Na3Ba2SrAsSb2 (Amm2)
functional: DFT-r2SCAN
lattice constant a: 4.916 Å
lattice constant b: 14.31 Å
lattice constant c: 8.391 Å
density: 4.216 g/cm³
mean distance to the nearest neighbour: 3.224 Å

intermetallic TaFeRh₆ (P4/mmm)
functional: DFT-PBEsol
lattice constant a: 5.394 Å
lattice constant c: 3.803 Å
density: 12.82 g/cm³
mean distance to the nearest neighbour: 2.673 Å

Al₄NAs₃ (Amm2), at 4 GPa
functional: DFT-r2SCAN
lattice constant a: 3.720 Å
lattice constant b: 7.514 Å
lattice constant c: 10.51 Å
density: 3.918 g/cm³
mean distance to the nearest neighbour: 2.162 Å
shortest distance from Al to its first shell of neighbours: 1.952 Å

C18H8N4O2 (C2/m), at 0.5 GPa
functional: HSE06+D3
lattice constant a: 10.31 Å
lattice constant b: 15.85 Å
lattice constant c: 3.759 Å
density: 1.695 g/cm³
mean distance to the nearest neighbour: 1.199 Å
shortest distance from C to its first shell of neighbours: 1.082 Å
lab value: C18H8N4O2 (C2/m): a = 10.591, b = 16.035, c = 3.802 Å (296 K, X-ray diffraction, on the paper's own axes)